{"compound": "calcium molybdate", "space_group": "#63", "measured": "CaMoO4 (I41/a): volume 12.99 Å³/atom (298 K, diffraction)", "method": "GGA-PBEsol", "volume [Å³ per atom]": 14.5}
{"compound": "CuAlSnS4", "space_group": "I-4", "method": "HSE", "volume [Å³ per atom]": 22.2}
{"compound": "O₃SbSc", "space_group": "#160", "method": "SOGGA11", "volume [Å³ per atom]": 16.0}
{"compound": "Ba2BiNbO6", "space_group": "R-3", "system": "+2% biaxial strain in the (0001) plane", "method": "r²SCAN+D3(BJ)-ATM", "volume [Å³ per atom]": 16.0}
{"compound": "ordered Hf₀.₅Zr₀.₅PdCuAl", "space_group": "#115", "method": "r²SCAN+SOC", "volume [Å³ per atom]": 15.7}
{"compound": "Ag₂BaGeSSe₃", "space_group": "#1", "system": "uniaxial [100] strain of +2%", "method": "GGA-PBEsol", "volume [Å³ per atom]": 25.3}
{"compound": "Pb₃S₃Se₂Sn₂", "space_group": "#160", "system": "under an applied pressure of 2 GPa", "method": "r²SCAN", "volume [Å³ per atom]": 26.0}
{"compound": "AgCuCl6", "space_group": "P312", "method": "AM05+U", "volume [Å³ per atom]": 20.8}
{"compound": "AsIn₆P₄Sb", "space_group": "#8", "system": "(010) biaxial strain, ε = +1.5%", "method": "SevenNet-0 (machine-learned potential)", "volume [Å³ per atom]": 29.0}
{"compound": "TaAl", "space_group": "Immm", "method": "AM05", "volume [Å³ per atom]": 17.0}
{"compound": "BaMgAg", "space_group": "P4/nmm", "method": "r²SCAN+rVV10", "volume [Å³ per atom]": 31.0}
{"compound": "rock-salt MgS", "space_group": "Fm-3m", "measured": "volume 17.61 Å³/atom (diffraction)", "method": "PET-OMAD-S (machine-learned potential)", "volume [Å³ per atom]": 17.4}